Computed values

[rev-vdW-DF2] titanium telluride (Ti₂Te₃) in P6₃/mmc: formation energy = -0.68 eV/atom
[DFT-r2SCAN] CrMn₄Cu₂Al₅Si₆ in R-3m: formation energy = -0.14 eV/atom
[DFT-r2SCAN] MnPt2Be2 in Immm: formation energy = -0.59 eV/atom
[DFT-r2SCAN] Ni₃InGa₂ intermetallic in P-6m2: formation energy = -0.30 eV/atom
[r2SCAN+D4] Y₂HPO₂ in Cmcm: formation energy = -2.56 eV/atom
[DFT-r2SCAN] PbBi4Ta2O11Te in Ima2: formation energy = -1.91 eV/atom
[DFT-HSE06] LaZnAlP₂O in P6₃mc: formation energy = -1.60 eV/atom
[r2SCAN+rVV10] cesium silver tantalum telluride (Cs₂AgTaTe₄) in Fddd: formation energy = -0.78 eV/atom
[r2SCAN+rVV10] AlSiS₃ in P-31m: formation energy = -0.92 eV/atom
[DFT-r2SCAN] Ga3Rh5O12 in R3: formation energy = -1.30 eV/atom
[DFT-r2SCAN] Si₃N₄ in C2/m: formation energy = -1.20 eV/atom; vs observed: Si3N4 (P63): formation enthalpy -828 kJ/mol (powder, 298.15 K, fluorine combustion calorimetry)
[DFT-HSE06] Cs₄B₆Bi₅Sb₆ in F23: formation energy = -0.18 eV/atom
[DFT-r2SCAN] calcium palladium oxide (CaPd₃O₆) in Cmmm: formation energy = -1.16 eV/atom
[DFT-HSE06] Ge₂W₂Mo₃N₄Te₆S₂ in P3: formation energy = -0.38 eV/atom
[r2SCAN+rVV10] chalcopyrite LiInTe₂ in I-42d: formation energy = -0.75 eV/atom
[r2SCAN+rVV10] Ba2OSe in P3121: formation energy = -2.50 eV/atom